formula & space group & case & observed & theory & result \\
\hline
W$_{2}$IrCo$_{2}$B$_{5}$ & #44 & - & - & PBE & magnetic moment 0.10 μB/atom \\
Ba2ZrTiO6 & Fm-3m & -1% biaxial strain in the (001) plane & unstrained Ba2ZrTiO6 (alloy, Pm-3m): band gap = 3.3 eV (diffuse reflectance) & HSE03 & computed band gap 3.68 eV \\
hcp Hf & #194 & - & - & PBE & resistivity times mean free path, ρλ (in the basal plane) 15.16 10⁻¹⁶ Ω m²; resistivity times mean free path, ρλ (along c) 11.75 10⁻¹⁶ Ω m² \\
Mo2S3Se & P3m1 & - & Mo2S3Se (alloy, P63/mmc): optical gap = 1.79 eV (1 layer, photoluminescence) & vdW-DF-cx & computed band gap 0.76 eV \\